Computed values

| compound | symmetry | case | method | remark | result | experiment |
|---|---|---|---|---|---|---|
| B5N3As2 | No. 44 | cell parameters taken from B5N3P2 | DFT-r2SCAN | doubtful | refractive index at a wavelength of 589 nm 2.650 | - |
| Mg2PtAg | Pmmm | - | DFT-PBEsol | - | E_f -0.53 eV atom⁻¹ | - |
| ScHfSnN | P-3m1 | - | DFT-HSE06 | - | mean density of states in a window of roughly ±0.2 eV centred on EF 0.261 states/eV per atom | - |
| MgZn3O4 | No. 215 | at 4 GPa | DD-r²SCANH | - | calculated smallest direct gap 3.965 eV | Mg0.25Zn0.75O (alloy, wurtzite, P63mc): band gap = 3.8 eV (film, 300 K, optical absorption) |